DFT results

[PET-OMat-S (machine-learned potential)] Ta3W2 (space group C2/m) (remark: without LO-TO splitting): maximum zone-center phonon frequency (no LO-TO splitting) = 186 cm-1
[HSE06 hybrid DFT] Zn2SnGeN4 (space group Pmn2_1), +2.25% equibiaxial strain in (010): unit cell dimension a = 6.630 Å, length of lattice vector b = 5.633 Å, c = 5.453 Å, volumetric mass density = 6.168 g/cc, mean distance to the closest neighbouring atom = 1.943 Å, distance from zinc to the closest atom in its first coordination shell = 2.044 Å
[HSE06 hybrid DFT] Ti4CoCu8Al3 (space group P4/mmm), under 8 GPa (remark: doubtful: the cell isn't fully relaxed): net magnetic moment μ = 0.38 μ_B/atom
[r2SCAN+rVV10] YRu2NiGa4 (space group R-3m): calculated energy band gap = 0.00 eV
[r2SCAN meta-GGA] SnSi8C (space group R3m): near-Fermi-level density of states (DOS, window half-width ≈ 0.2 eV) = 0.104 states/eV per atom, G_Hill = 55.01 GPa, aggregate Young's modulus Y (VRH) = 137.6 GPa, elastic tensor component C11 = 154.8 GPa, elastic tensor component C12 = 58.94 GPa, elastic tensor component C13 = 45.83 GPa
[r2SCAN meta-GGA] In2CuMnS4 (space group Fmm2): near-Fermi-level density of states (DOS, window half-width ≈ 0.4 eV) = 0.312 states/eV per atom, spin polarisation in the vicinity of the Fermi level = -53.93 %, largest single-site spin moment (m_max) = 4.065 μB
[r2SCAN meta-GGA] Au7AgCuSn3 (space group Imm2), under uniaxial strain of +2.4% in the [010] direction, other dimensions fixed: mean distance to the closest neighbouring atom = 2.920 Å, distance from copper to the closest atom in its first coordination shell = 2.812 Å, distance from Cu to its farthest first-shell neighbor = 3.021 Å
[EAM (force field)] CoCuAl (space group P3m1): atomic volume = 13.1 Å3/atom
[DSH] CdH12TeO9 (space group R3), under 4.5 GPa: calculated minimum direct band gap = 7.785 eV
[SevenNet-l3i5 (machine-learned potential)] FeCoPt5 (space group R3m), uniaxially strained by +1% along [0001]: energy relative to the unstrained structure = 0.795 meV per atom, uniaxial stress σ (positive in tension) = 1.764 GPa
[GW (G₀W₀@r2SCAN)] La2STeH2 (space group P-3m1), under uniaxial strain of +3% in the [1-100] direction, other dimensions fixed: calculated energy band gap = 2.93 eV
[SevenNet-l3i5+D3(BJ) (machine-learned potential)] Ag5PO4F2 (space group Amm2): lowest optical phonon frequency at Γ (imaginary shown as negative) = 26.15 cm-1
[r2SCAN meta-GGA] Co2Ag3Al2 (space group C2/m), -0.8% biaxial strain in the (001) plane: unit cell dimension a = 8.897 Å, length of lattice vector b = 2.826 Å, c = 7.922 Å, volumetric mass density = 8.267 g/cc, mean distance to the closest neighbouring atom = 2.515 Å, distance from silver to the closest atom in its first coordination shell = 2.637 Å
[r2SCAN meta-GGA] Ru2B3 (space group P6_3/mmc): atomic volume = 9.4 Å3/atom; vs lab value: volume = 9.36 Å³/atom (diffraction)
[HSE06 hybrid DFT] SnAl2C (space group R-3m) (remark: doubtful: it includes the strain energy of another functional's geometry): E_form = 0.03 eV/atom
[HSE06 hybrid DFT] Mo5CrN6 (space group C2/m): near-Fermi-level density of states (DOS, window half-width ≈ 0.4 eV) = 0.317 states/eV per atom, spin polarisation in the vicinity of the Fermi level = 1.28 %, largest single-site spin moment (m_max) = 2.599 μB
[PBEsol+U] MgV2O5 (space group Cmcm): calculated energy band gap = 2.06 eV
[TASK] PbTi2SnO6 (space group Fm-3m) (remark: doubtful): electron effective mass = 0.74 m₀
[HSE06 hybrid DFT] NaLiTa2S4 (space group P-3m1): electron effective mass = 0.49 m₀
[r2SCAN meta-GGA] Pd4In3Sn2Sb (space group P3m1): atomic volume = 21.4 Å3/atom
[DFT (PBEsol)] Fe3B2 (space group P4/mbm), under 6 GPa: atomic volume = 8.2 Å3/atom
[PET-OMAD-S (machine-learned potential)] K2Pd (space group P6/mmm): G_Hill = 4.88 GPa, aggregate Young's modulus Y (VRH) = 13.04 GPa, elastic tensor component C11 = 26.53 GPa, elastic tensor component C12 = 16.74 GPa, elastic tensor component C13 = 4.81 GPa, elastic tensor component C33 = 19.92 GPa
[r2SCAN+SOC] ScHfAu4Si2 (space group Amm2), -2.4% equibiaxial strain in (001): near-Fermi-level density of states (DOS, window half-width ≈ 0.2 eV) = 0.253 states/eV per atom
[sX-LDA] NaLiSc2S4 (space group P3m1), -4.5% equibiaxial strain in (0001): calculated energy band gap = 1.71 eV